DFT (PBE) predicts that MoP2 in C2/m has a volume of 14.7 Å³ per atom.
DFT (PBEsol) predicts that the AgCu<sub>2</sub> (11-20) surface in #164 (4.0 Å film) has a density of states within about 0.2 eV of the Fermi level of 0.394 states/eV per atom.
DFT (PBE) predicts that a film with its surfaces parallel to the (0001) planes of SrCd<sub>2</sub>P<sub>2</sub> (about 15 Å thick (on the ordered crystal's own axes), with Mg for the outermost Cd) has an ionization potential of 3.83 eV.
In experiments on NaLiCO3 (P1), the volume is 10.78 Å³/atom (295 K, diffraction). MACE-MPA-0 (machine-learned potential) gives NaLiCO<sub>3</sub> (sodium lithium carbonate) in #12 a volume of 11.6 Å³ per atom.
DFT (PBEsol) predicts that Fe<sub>7</sub>CoNi<sub>6</sub> in #123 has an energy of formation of -0.03 eV per atom.
PET-OMAD-S (machine-learned potential) predicts that TaTiAl<sub>8</sub> in #10 has a volume of 16.3 Å³ per atom.
DFT (PBEsol) gives a neutral In-on-Te antisite in InTe in I4/mcm (32-atom cell) a largest shift of a host atom of 0.259 Å.
DFT (PBEsol) gives the (0 0 1) surface of TaB (tantalum monoboride) in #225 (9.2 Å film) (remark: doubtful: it includes the strain energy of another functional's geometry) a surface energy of 2.41 J/m².
DFT (PBE) predicts that the (100) surface of MoCoSi in Pnma (12.1 Å film) has a density of states within about 0.2 eV of the Fermi level of 0.964 states/eV per atom.
DFT (PBEsol) predicts that HgZnSnSe<sub>3</sub>S in #1 has a density of 5.957 g/cm³, a mean distance to the nearest neighbour of 2.429 Å, a lattice constant a of 5.739 Å, a lattice constant b of 5.766 Å, a lattice constant c of 6.824 Å and a mean distance from S to its 3 nearest neighbours of 2.442 Å.
r2SCAN+rVV10 gives the (11-20) surface of In3GaN3As in P3m1 (7.1 Å film) an ionization potential of 4.72 eV.
DFT (PBEsol) gives a two-dimensional crystal of Pb<sub>2</sub>SSe a lattice constant a of 4.249 Å, a lattice constant b of 4.258 Å, a mean distance to the nearest neighbour of 2.726 Å, a height between the outermost atoms of 2.778 Å and a mean distance from Pb to its 3 nearest neighbours of 2.882 Å.